Simulation summary

silver [Fm-3m], uniaxially strained by +1.6% along [111] by DFT-PBEsol -> average volume per atom 17 Å^3/atom [expt.: unstrained Ag (Fm-3m): volume = 17.06 Å³/atom (diffraction)]
Sr2CAs2ClBr [Cm] by SevenNet-0+D3(BJ) (machine-learned potential) (remark: doubtful: it relaxed to a cell whose proportions differ from the given one's by over 8%; without LO-TO splitting) -> ω_max(Γ) 1056 cm^-1
Au4Ge4BiSb3 [P3m1] by DFT-r2SCAN -> formation energy from the elements 0.1 eV/atom
In2PSb [R3m] by DFT-PBEsol -> DOS near E_F (about ±0.2 eV) 0.053 states/eV per atom, isotropic shear modulus μ (Hill approximation) 23.73 GPa, VRH Young's modulus 61.72 GPa, stiffness matrix element C11 86.19 GPa, stiffness matrix element C12 35.52 GPa, stiffness matrix element C13 30.42 GPa
Al5TaTi2 [Pmm2] by DFT-HSE06 (remark: without LO-TO splitting) -> ω_max(Γ) 362 cm^-1
TaLiNa2S4 [P-42m] by DFT-PBEsol -> static dielectric constant 3
SnTiHf2C4 [P3m1] by DFT-PBEsol -> average electron effective mass 0.53 m₀
CdBeSi2P4 [I-4] by DFT-PBEsol -> mean long-wavelength refractive index 3.275
Cu3AgIn [Cm], at 10 GPa by DFT-r2SCAN -> DOS near E_F (about ±0.2 eV) 0.265 states/eV per atom
YHTe2 [P2_1/m] by HSE06+D3 -> largest normal-mode wavenumber at the simulation cell's Brillouin-zone center 2125 cm^-1
InZnAsSe [R3m] by DFT-PBEsol -> isotropic shear modulus μ (Hill approximation) 26.06 GPa, VRH Young's modulus 67.93 GPa, stiffness matrix element C11 97.85 GPa, stiffness matrix element C12 39.95 GPa, stiffness matrix element C13 34.25 GPa, stiffness matrix element C33 105.9 GPa
TiPt6Pd [P4/mmm], -2% biaxial strain in the (001) plane by DFT-PBEsol -> lowest ω_opt(Γ) (< 0 if imaginary) 84.26 cm^-1
dimanganese boride [I4/mcm] by DFT-r2SCAN -> DOS near E_F (about ±0.4 eV) 0.923 states/eV per atom
GeSi11 [Pmm2] by DFT-r2SCAN -> speed of sound (longitudinal, polycrystalline) 8.471 km s⁻¹, shear sound speed (polycrystalline) 5.128 km s⁻¹, Debye temperature Θ_D from the average sound velocity 618.5 K
Sc3N [P6_3/mcm] by SevenNet-0 (machine-learned potential) -> formation energy from the elements -1.0 eV/atom
Sn2ZrSc3 [P-4m2] by DFT (LDA) -> average volume per atom 22 Å^3/atom